Computed values

- cubic perovskite MoBaO3, -3% strain along [111], no Poisson relaxation: HSE computed band-gap energy 0.00 eV
- Ag8SeF6 (#148): r²SCAN near-Fermi-level density of states (DOS, window half-width ≈ 0.4 eV) 0.206 states/eV per atom
- Zn4AuTa (#191): r²SCAN phonon-limited in-plane resistivity ρ_ab at 300 K 28.96 μΩ-cm, phonon-limited resistivity along the c axis at 300 K 16.04 μΩ-cm, electron-phonon coupling parameter 0.446, average distance an electron travels between collisions at 300 K 6.304 nm
- ordered MgSe0.4S0.2Te0.4 (#8): r²SCAN static relative permittivity 7.1
- ZrTa2CN2 (#156): OFR2 near-Fermi-level density of states (DOS, window half-width ≈ 0.2 eV) 0.397 states/eV per atom
- InNi2AgSb (#156): r²SCAN formation energy from the elements -0.10 eV per atom
- D019 SnFe3, uniaxial strain ε = -1% along [1-100]: r²SCAN net spin moment 1.99 Bohr magnetons per atom [measured: unstrained SnFe3 (P63/mmc): saturation moment per atom 1.7 μB (single crystal, 2 K, SQUID magnetometry)]
- ScHf2Ir3 (P4/mmm): r²SCAN volume per atom 17.1 Å³ per atom
- InTlCl2F4 (#12): r²SCAN+D3(BJ)-ATM (remark: without LO-TO splitting) ω_max(Γ) 480 cm^-1
- GaCuGe (#216): r²SCAN volume per atom 16.3 Å³ per atom
- W2Nb2O11 (#166): MACE-MPA-0+D3(BJ) (machine-learned potential) volume per atom 16.4 Å³ per atom
- AgKF2 (#166): LDA computed band-gap energy 2.40 eV
- NiPtFe4 (#65): GGA-PBEsol volume per atom 11.9 Å³ per atom
- β-Y2Si2O7, -0.75% (100) biaxial strain: GGA-PBEsol E_strain 0.847 meV atom⁻¹, average in-plane stress (tensile positive) -1.398 GPa
- Nb2GaC MAX phase (P63/mmc), -1.5% biaxial strain in the (0001) plane: MACE-MPA-0 (machine-learned potential) (remark: without LO-TO splitting) ω_max(Γ) 530 cm^-1
- CoNi2Cu (P4/mmm), on the lattice of CoPt2Cu: optPBE-vdW near-Fermi-level density of states (DOS, window half-width ≈ 0.2 eV) 1.144 states/eV per atom, mean Fermi velocity ⟨v_F⟩ 2.634 10⁵ m/s, spin polarization P close to the Fermi level -68.60 %, maximum spin magnetic moment on a single atom 1.883 μ_B